{"compound": "omega-phase titanium", "system": "at 2 GPa", "method": "MEAM (force field)", "remark": "without LO-TO splitting", "top optical phonon [cm⁻¹]": 260}
{"compound": "Al4P3As", "space_group": "Amm2, orthorhombic", "system": "-3.6% biaxial strain in the (001) plane", "method": "PET-OMat-S (machine-learned potential)", "remark": "without LO-TO splitting", "top optical phonon [cm⁻¹]": 441}
{"compound": "NaScZr2O6", "space_group": "Amm2, orthorhombic", "method": "DFT-PBE", "remark": "without LO-TO splitting", "top optical phonon [cm⁻¹]": 777}
{"compound": "tantalum diselenide", "system": "nanosheet, -2% biaxial strain in its plane", "method": "DFT-PBEsol", "remark": "without LO-TO splitting", "top optical phonon [cm⁻¹]": 271}
{"compound": "Y5InN6", "space_group": "C2/m", "method": "PET-MAD-S 1.6 (machine-learned potential)", "remark": "without LO-TO splitting", "top optical phonon [cm⁻¹]": 554}
{"compound": "wurtzite gallium nitride", "space_group": "P63mc, hexagonal", "method": "DFT-r2SCAN", "remark": "without LO-TO splitting", "top optical phonon [cm⁻¹]": 697, "lab value": "highest zone-centre phonon 692 cm⁻¹ (300 K, inelastic x-ray scattering)"}
{"compound": "Y2In3GaN6", "space_group": "Cm, monoclinic", "method": "PET-MAD-S 1.6 (machine-learned potential)", "remark": "without LO-TO splitting", "top optical phonon [cm⁻¹]": 619}
{"compound": "Ta3SiGe4", "space_group": "P-43m, cubic", "method": "DFT-PBE", "remark": "without LO-TO splitting", "top optical phonon [cm⁻¹]": 289}
{"compound": "MoSi2-type OsAl2", "system": "+1.6% biaxial strain in the (001) plane, other dimensions held", "method": "PET-OMAD-S (machine-learned potential)", "remark": "without LO-TO splitting", "top optical phonon [cm⁻¹]": 435}
{"compound": "Pb2SnI6", "space_group": "P-3m1, trigonal", "system": "-1.5% biaxial strain in the (0001) plane", "method": "rVV10", "remark": "without LO-TO splitting", "top optical phonon [cm⁻¹]": 142}
{"compound": "HfZr3O8", "space_group": "P-4m2", "method": "DFT-PBE", "remark": "without LO-TO splitting", "top optical phonon [cm⁻¹]": 635}
{"compound": "Mn2SeTe", "space_group": "P-4m2, tetragonal", "system": "on the lattice of Cd2SeTe", "method": "PET-OMat-S (machine-learned potential)", "remark": "without LO-TO splitting", "top optical phonon [cm⁻¹]": 161}
{"compound": "Ni2ZnGe", "space_group": "Fm-3m, cubic", "system": "at 1.5 GPa", "method": "PET-OMat-S (machine-learned potential)", "remark": "without LO-TO splitting", "top optical phonon [cm⁻¹]": 213}
{"compound": "wurtzite InN", "space_group": "P63mc", "system": "-2.25% biaxial strain in the (0001) plane", "method": "DFT-PBE", "remark": "without LO-TO splitting", "top optical phonon [cm⁻¹]": 566, "lab value": "InN (F-43m): highest zone-centre phonon 457 cm⁻¹ (film, Raman scattering)"}
{"compound": "NbMo", "space_group": "Cmmm, orthorhombic", "method": "DFT (LDA)", "remark": "without LO-TO splitting", "top optical phonon [cm⁻¹]": 257}
{"compound": "double perovskite barium magnesium tungstate", "method": "MACE-MPA-0 (machine-learned potential)", "remark": "without LO-TO splitting", "top optical phonon [cm⁻¹]": 773, "lab value": "highest zone-centre phonon 812 cm⁻¹ (powder, Raman)"}
{"compound": "BaAlPO3F2", "space_group": "P-62c, hexagonal", "method": "SevenNet-l3i5 (machine-learned potential)", "remark": "doubtful: it relaxed to a cell whose proportions differ from the given one's by over 8%; without LO-TO splitting", "top optical phonon [cm⁻¹]": 789}
{"compound": "Li2AuSn", "space_group": "F-43m, cubic", "system": "at 5 GPa", "method": "DFT-r2SCAN", "remark": "doubtful; without LO-TO splitting", "top optical phonon [cm⁻¹]": 370}
{"compound": "MgSn2ZnO4", "space_group": "Pmmm, orthorhombic", "method": "MACE-MPA-0 (machine-learned potential)", "remark": "without LO-TO splitting", "top optical phonon [cm⁻¹]": 460}
{"compound": "Al2PSb", "space_group": "P-4m2", "method": "MACE-MPA-0 (machine-learned potential)", "remark": "without LO-TO splitting", "top optical phonon [cm⁻¹]": 360}
{"compound": "Mg4Zn3O7", "space_group": "R-3m", "system": "R-3m order with 43% unlike pairs", "method": "rigid-ion Morse (force field)", "remark": "without LO-TO splitting", "top optical phonon [cm⁻¹]": 722}
{"compound": "Sn3In", "space_group": "Pm-3m, cubic", "method": "PET-MAD-S 1.6 (machine-learned potential)", "remark": "without LO-TO splitting", "top optical phonon [cm⁻¹]": 87}
{"compound": "MgCoO2", "space_group": "P3m1", "method": "rigid-ion Morse (force field)", "remark": "not the ground state; without LO-TO splitting", "top optical phonon [cm⁻¹]": 643}
{"compound": "OsPb", "space_group": "P213, cubic", "method": "PET-MAD-S 1.6 (machine-learned potential)", "remark": "without LO-TO splitting", "top optical phonon [cm⁻¹]": 171}